DFT results

## YAl2 (Fd-3m)
r2SCAN meta-GGA results
remark: without LO-TO splitting
highest phonon wavenumber at q = 0 (without LO–TO splitting): 392 cm⁻¹

## In3PSb2 (I-4m2), +1% biaxial strain in the (001) plane
PET-MAD-S 1.6 (machine-learned potential) results
remark: without LO-TO splitting
highest phonon wavenumber at q = 0 (without LO–TO splitting): 270 cm⁻¹

## lanthanum tantalate (LaTaO4) (P2/c, #13), uniaxial strain ∥ [001]: +1%
PET-OMat-S (machine-learned potential) results
remark: without LO-TO splitting
highest phonon wavenumber at q = 0 (without LO–TO splitting): 766 cm⁻¹
lab value: unstrained LaTaO4 (P21/c): highest zone-centre phonon = 832 cm⁻¹ (polycrystal, 97.5% dense, infrared reflectivity fit)

## PbSi5C2Ge4 (Pm, #6)
GFN1-xTB (tight binding) results
remark: without LO-TO splitting
highest phonon wavenumber at q = 0 (without LO–TO splitting): 724 cm⁻¹